Task: estimate the optPBE-vdW result for Ca2LaPt2PdSn3 [Amm2].
Answer: theoretical E<sub>gap</sub> 0.00 eV

Q: What does M06-SX give for O<sub>12</sub>Sn<sub>3</sub>SrTi<sub>4</sub> [No. 38] (-1.5% uniaxial strain parallel to [010])?
A: The theoretical E<sub>gap</sub> is 2.84 eV.

Experiment gives Bi2Se2Te (alloy, R-3m) a band gap of 0.25 eV (ARPES at 10-80 K).
Task: estimate the evGW0@r2SCAN result for Bi2Se2Te [Pm].
Answer: theoretical E<sub>gap</sub> 0.76 eV

Task: estimate the DFT-LDA result for BrClH<sub>2</sub>O<sub>2</sub>PbSr [No. 156] (+1.6% [11-20] uniaxial strain, lateral dimensions fixed).
Answer: theoretical E<sub>gap</sub> 2.76 eV

Q: What does N12 give for K4AuCuAsP [Cm] (at 1 GPa)?
A: The theoretical E<sub>gap</sub> is 1.16 eV.

Task: estimate the GGA-PBEsol result for GePtSiY [No. 8].
Answer: theoretical E<sub>gap</sub> 0.00 eV

Q: What does N12-SX give for AuCdKTe<sub>2</sub> [No. 13]?
A: The theoretical E<sub>gap</sub> is 2.30 eV.

Q: What does B3LYP give for Br<sub>4</sub>C [No. 15]?
A: The theoretical E<sub>gap</sub> is 4.33 eV.

Task: estimate the r2SCAN+D3(BJ) result for Cu3KRb2As2 [R-3m].
Answer: theoretical E<sub>gap</sub> 1.61 eV

Q: What does HSE give for Cu<sub>4</sub>Ni<sub>3</sub>Rh [No. 139] (P = 15 GPa)?
A: The theoretical E<sub>gap</sub> is 0.00 eV.

Task: estimate the HSE result for Ga<sub>5</sub>In<sub>2</sub>P<sub>5</sub>Sb<sub>2</sub> [No. 160] (P = 1.5 GPa).
Answer: theoretical E<sub>gap</sub> 0.45 eV

Task: estimate the SCAN result for Bi<sub>2</sub>CdK<sub>2</sub>Rb<sub>2</sub> [No. 166].
Answer: theoretical E<sub>gap</sub> 0.52 eV

Q: What does HSE give for Cu<sub>2</sub>MnRh<sub>5</sub> [No. 139] (+1.6% equibiaxial strain in (100))?
A: The theoretical E<sub>gap</sub> is 0.00 eV.

Task: estimate the BLYP result for MgPb<sub>3</sub>S<sub>3</sub>Se [No. 160] (+4.5% (0001) biaxial strain, out-of-plane dimension fixed).
Answer: theoretical E<sub>gap</sub> 1.23 eV

Task: estimate the DFT-LDA result for Al<sub>4</sub>IrRh<sub>3</sub> [No. 123] (+2% (110) biaxial strain, out-of-plane dimension fixed).
Answer: theoretical E<sub>gap</sub> 0.00 eV

Task: estimate the HSE result for Al<sub>6</sub>CuNi<sub>3</sub> [No. 156].
Answer: theoretical E<sub>gap</sub> 0.00 eV

Task: estimate the HSE12 result for SrAsF [Cmcm].
Answer: theoretical E<sub>gap</sub> 0.00 eV

Q: What does r²SCAN give for SnSr<sub>3</sub>Te<sub>4</sub> [No. 25]?
A: The theoretical E<sub>gap</sub> is 1.12 eV.

Task: estimate the HSE result for gamma′-Co<sub>3</sub>Nb.
Answer: theoretical E<sub>gap</sub> 0.00 eV

Q: What does GGA-PBEsol give for CrN<sub>2</sub>W [No. 25] (+0.8% equibiaxial strain in (001))?
A: The theoretical E<sub>gap</sub> is 0.00 eV.

Q: What does BLYP give for Ni<sub>3</sub>SSeTl<sub>2</sub> [No. 160]?
A: The theoretical E<sub>gap</sub> is 0.00 eV.

Task: estimate the HSE result for Cr<sub>2</sub>FeGaN [No. 123] (-1.2% equibiaxial strain in (001)).
Answer: theoretical E<sub>gap</sub> 0.00 eV

Task: estimate the DSH result for CdMgTe<sub>2</sub> [No. 38].
Answer: theoretical E<sub>gap</sub> 2.55 eV

Q: What does HSE give for As<sub>3</sub>GaIn<sub>7</sub>P<sub>5</sub> [No. 156]?
A: The theoretical E<sub>gap</sub> is 0.89 eV.

As measured, CdTe (P63mc) has a band gap of 1.47 eV (film, UV-Vis absorption).
Q: What does B3LYP give for wurtzite CdTe (-1.6% equibiaxial strain in (10-10))?
A: The theoretical E<sub>gap</sub> is 1.69 eV.

Task: estimate the HSE result for GaO<sub>3</sub>Sc [No. 160] (in the unit cell of GaAlO<sub>3</sub>).
Answer: theoretical E<sub>gap</sub> 4.66 eV

Task: estimate the HSE06+D3 result for C<sub>2</sub>H<sub>6</sub>N<sub>10</sub>O<sub>2</sub> [No. 2] (P = 3 GPa).
Answer: theoretical E<sub>gap</sub> 4.38 eV

Task: estimate the HISS result for AlCoSc<sub>2</sub> [No. 123] (in the unit cell of Sc<sub>2</sub>CoIn).
Answer: theoretical E<sub>gap</sub> 0.00 eV

Q: What does HSE give for K2NiF4-type Ba<sub>2</sub>O<sub>4</sub>Sn (applied [110]–[001] shear of +4.5%)?
A: The theoretical E<sub>gap</sub> is 4.44 eV.

In the lab, O2SrZn (Pnma) shows a band gap of 3.95 eV (nanostructure, optical absorption edge).
Task: estimate the DSH result for O<sub>2</sub>SrZn [No. 166] (+2% (10-10) biaxial strain, out-of-plane dimension fixed).
Answer: theoretical E<sub>gap</sub> 5.21 eV

Task: estimate the GGA-PBEsol result for D1a Cu<sub>4</sub>Ti (+1.5% equibiaxial strain in (001)).
Answer: theoretical E<sub>gap</sub> 0.00 eV

Task: estimate the GW (G0W0@HSE06) result for GeO<sub>4</sub>Sn [No. 82].
Answer: theoretical E<sub>gap</sub> 6.22 eV